Calculated properties

LDA gives zinc indium sulfide (Fd-3m) a lattice parameter a of 10.49 Å. In experiments on it, a = 10.622 Å.

r²SCAN predicts that RuPtGeSi (P21) has a lattice parameter a of 4.776 Å, a b of 4.814 Å, a c of 4.903 Å, a theoretical density of 11.71 g/cm3, a mean NN distance of 2.529 Å and a lattice angle β of the conventional cell of 92.66 °.

PBEsol gives a Ge dopant on an In site (GeIn) (site 1 of 3) in In3AlO6 (R3) (1 in 12) a lattice parameter a of 5.334 Å, a c of 13.99 Å, a mean distance between the dopant and its 6 nearest neighbours of 1.992 Å and a relative change in volume per atom of -0.628 %.

r²SCAN gives a Ga dopant on a Ti site (Ga_Ti) (site 2 of 2) in HfTi2VO8 (Cmm2) (1 in 4) a lattice parameter a of 6.406 Å, a b of 6.699 Å, a c of 6.096 Å, a mean distance between the dopant and its 6 nearest neighbours of 1.993 Å and a relative change in volume per atom of 1.018 %.

PBEsol predicts that Hg substituting for In in AgInAsCl (I212121) (1 in 8) has a lattice parameter a of 6.061 Å, a b of 6.466 Å, a c of 11.10 Å, a mean distance between the dopant and its 4 nearest neighbours of 2.835 Å and a relative change in volume per atom of -0.012 %.

rVV10 predicts that SnPtSe4 (P-3m1) has a lattice parameter a of 3.883 Å and a c of 11.13 Å.

PBEsol predicts that CdZn3S3Se (Cm) has a lattice parameter a of 25.79 Å, a b of 3.906 Å, a c of 6.781 Å and a lattice angle β of the conventional cell of 95.01 °.

PBE+D3(BJ) gives an As dopant on a Se site (AsSe) in MoSeTe (P-6m2) (1 in 8) a lattice parameter a of 3.392 Å, a c of 12.88 Å, a mean distance between the dopant and its 3 nearest neighbours of 2.562 Å and a relative change in volume per atom of -1.549 %.

PBEsol gives TaWN2 (Imm2) a lattice parameter a of 2.897 Å, a b of 5.725 Å and a c of 4.997 Å.

r²SCAN predicts that Sb substituting for Ta in Ta4Nb2N3 (C2/m) (25% Sb) has a lattice parameter a of 5.473 Å, a b of 9.404 Å, a c of 4.997 Å, a mean distance between the dopant and its 3 nearest neighbours of 2.624 Å and a relative change in volume per atom of 6.239 %.

PBE gives Fe2CoNi (P4/mmm) a lattice parameter a of 2.908 Å.

PBE+D3(BJ) predicts that Ga6Al2TeSe7 (P3m1) has a lattice parameter a of 3.807 Å and a c of 32.17 Å.

rev-vdW-DF2 gives Sn2BiSb3Te8 (Pm) a lattice parameter a of 7.609 Å, a b of 4.383 Å, a c of 14.10 Å, a theoretical density of 6.578 g/cm3, a mean NN distance of 3.079 Å and a lattice angle β of the conventional cell of 100.4 °.

PBEsol predicts that Li2AuGa (F-43m) has a lattice parameter a of 6.173 Å, a theoretical density of 7.922 g/cm3, a mean NN distance of 2.673 Å and a minimum interatomic distance of 2.673 Å. Experimentally, it has a = 6.188 Å (diffraction).

PBE gives a Cl dopant on an O site (ClO) (site 2 of 2) in aluminum monoxycarbide (Ima2) (1 in 8) a lattice parameter a of 6.493 Å, a b of 6.459 Å, a c of 9.275 Å, a mean distance between the dopant and its 4 nearest neighbours of 2.405 Å and a relative change in volume per atom of 4.751 %.

PBE gives an In dopant on a Ge site (InGe) in copper germanium selenide (Cm) (1 in 5) a lattice parameter a of 6.931 Å, a b of 11.97 Å, a c of 4.011 Å, a mean distance between the dopant and its 4 nearest neighbours of 2.638 Å and a relative change in volume per atom of 1.114 %.

PBE predicts that mercury sulfide (P63mc) has a lattice parameter a of 4.237 Å and a c of 20.77 Å.

PBE gives NiCuAl (P3m1) a lattice parameter a of 2.685 Å and a c of 6.039 Å.

PBE gives rutile hafnium oxide (P42/mnm) a lattice parameter a of 4.885 Å, a c of 3.241 Å, a theoretical density of 9.041 g/cm3, a mean NN distance of 2.106 Å and a minimum interatomic distance of 2.106 Å. In the lab, HfO2 (phase not stated) shows a density of 10.2 g/cm³.

PBE+D3(BJ) predicts that Cl substituting for S in Ga2SeS (P63mc) (under -1.5% of biaxial strain in the (0001) plane, 25% Cl) has a lattice parameter a of 3.625 Å, a c of 15.92 Å, a mean distance between the dopant and its 3 nearest neighbours of 2.646 Å and a relative change in volume per atom of 0.312 %.

PBE predicts that an Al dopant on a Sn site (AlSn) in Ag6SnSb (Pmm2) (1 in 4) has a lattice parameter a of 4.834 Å, a b of 6.091 Å, a c of 5.271 Å, a mean distance between the dopant and its 12 nearest neighbours of 2.935 Å and a relative change in volume per atom of -1.368 %.

PBEsol predicts that a Se dopant on a S site (SeS) in a sheet of zirconium disulfide (1 in 24) has a lattice parameter a of 3.637 Å, a vertical distance between the top and bottom atoms of 3.098 Å, a mean distance between the dopant and its 3 nearest neighbours of 2.684 Å and a relative change in area per atom of 0.231 %.

PBEsol gives potassium tetrafluoroaluminate (P4/mbm) a lattice parameter a of 5.044 Å, a c of 6.185 Å, a theoretical density of 2.999 g/cm3, a mean NN distance of 1.972 Å and an average distance from K to its 8 nearest neighbors of 2.844 Å. Experiment gives it a = 5.043, c = 6.164 Å (diffraction).

PBE gives an Al dopant on a Mg site (AlMg) in wurtzite magnesium telluride (1 in 18) a lattice parameter a of 4.616 Å, a c of 7.487 Å, a mean distance between the dopant and its 4 nearest neighbours of 2.812 Å and a relative change in volume per atom of 0.205 %.